[r²SCAN] AuK4RbAs2 in R-3m, keeping the RbK4AuSb2 lattice (remark: without LO-TO splitting): highest optical phonon frequency at Γ = 170 cm^-1
[r²SCAN] GaInMg2Li2O6 in C2 (remark: without LO-TO splitting): highest optical phonon frequency at Γ = 618 cm^-1
[LDA] IF5 in Cmc2_1 (remark: without LO-TO splitting): highest optical phonon frequency at Γ = 654 cm^-1
[r²SCAN] AlGa2BAs4 in I-42m (remark: without LO-TO splitting): highest optical phonon frequency at Γ = 571 cm^-1
[PET-OMAD-S (machine-learned potential)] SnZr3CGe3 in P3m1 (remark: without LO-TO splitting): highest optical phonon frequency at Γ = 662 cm^-1
[PBEsol] ZnGeP2 in I-42d, keeping the ZnGeAs2 lattice (remark: without LO-TO splitting): highest optical phonon frequency at Γ = 325 cm^-1; vs expt.: unstrained ZnGeP2 (I-42d): highest zone-centre phonon 399 cm⁻¹ (optical phonon spectroscopy)
[PET-MAD-S 1.6 (machine-learned potential)] CdSnN2 in I-42d, on the lattice of CdGeN2 (remark: without LO-TO splitting): highest optical phonon frequency at Γ = 809 cm^-1
[PBEsol] Pd2ZrO6 in P-31m (remark: without LO-TO splitting): highest optical phonon frequency at Γ = 717 cm^-1
[PBEsol] GaInV4C2 in P-6m2 (remark: without LO-TO splitting): highest optical phonon frequency at Γ = 712 cm^-1
[PBEsol] In2CuSnAu2 in C2 (remark: without LO-TO splitting): highest optical phonon frequency at Γ = 200 cm^-1
[PBEsol] SnAuSb in F-43m (remark: without LO-TO splitting): highest optical phonon frequency at Γ = 100 cm^-1
[PBEsol] LuAlSi2 in P-3m1 (remark: without LO-TO splitting): highest optical phonon frequency at Γ = 403 cm^-1